Calculated properties

PBEsol run on Na2 Sb2 Se3 Te1 (space group Pm) finished: bulk modulus B = 37 GPa
GFN1-xTB (tight binding) run on InAl2P2As (space group P3m1) finished: bulk modulus B = 67 GPa
PET-OMAD-S (machine-learned potential) run on MgCdAl4S8 (space group F-43m) finished: bulk modulus B = 82 GPa
PET-OMat-S (machine-learned potential) run on Ge1 N8 Si1 Sn4 (space group Pm) finished: bulk modulus B = 128 GPa
PET-OMat-S (machine-learned potential) run on C2 Hf2 N4 Ti1 Zr3 (space group Amm2) finished: bulk modulus B = 238 GPa
PET-OMat-S (machine-learned potential) run on Li2TaNbO6 (space group R3) finished: bulk modulus B = 114 GPa
EAM (force field) run on Co2 Cu1 Ni3 (space group Cm) finished: bulk modulus B = 163 GPa
MACE-MPA-0 (machine-learned potential) run on AgPbSn (space group Fmmm) finished: bulk modulus B = 48 GPa
PET-MAD-S 1.6 (machine-learned potential) run on Sn4Te3Se (space group Pm-3m) finished: bulk modulus B = 40 GPa
PBEsol run on Cd4 Hg1 S5 (space group R3m) finished: bulk modulus B = 62 GPa
MACE-MPA-0 (machine-learned potential) run on Ga2Te2Se (space group Cc) finished: bulk modulus B = 25 GPa [observed: Ga2Te2Se (defect zincblende, periodic 2D vacancy structures, F-43m): bulk modulus = 45 GPa (powder, 300 K, high-pressure X-ray diffraction in diamond anvil cell)]
PET-MAD-S 1.6 (machine-learned potential) run on Mo1 Na4 O8 W1 (space group F-43m) finished: bulk modulus B = 58 GPa
PET-OMat-S (machine-learned potential) run on TiMoN (space group I41md) finished: bulk modulus B = 203 GPa
rigid-ion Morse (force field) run on Al4GeO8 (space group C2/m) finished: bulk modulus B = 201 GPa
EAM (force field) run on TaW6 (space group C2/m) finished: bulk modulus B = 288 GPa
PBE run on S3 Si2 Te1 (space group C2) finished: bulk modulus B = 22 GPa
PBE run on Al5GaN6 (space group P31m) finished: bulk modulus B = 191 GPa
PET-MAD-S 1.6 (machine-learned potential) run on C6 Ta5 V1 (space group C2/m) finished: bulk modulus B = 252 GPa
PET-OMat-S (machine-learned potential) run on Mn1 O3 Zr1 (space group R3c) (remark: not the ground state) finished: bulk modulus B = 160 GPa
PET-OMAD-S (machine-learned potential) run on As3 Cd2 P1 Sn2 (space group C2) finished: bulk modulus B = 55 GPa
PET-OMAD-S (machine-learned potential) run on Ge6 Nb1 Ta2 (space group C222) finished: bulk modulus B = 155 GPa
PET-MAD-S 1.6 (machine-learned potential) run on Ag2 Cu1 I4 Na1 (space group P-42m) finished: bulk modulus B = 25 GPa
SevenNet-0 (machine-learned potential) run on Ge1 O8 Si1 Sn2 (space group C2) finished: bulk modulus B = 10 GPa
SevenNet-l3i5+D3(BJ) (machine-learned potential) run on Al1 Cd1 In1 O4 (space group R3m) finished: bulk modulus B = 157 GPa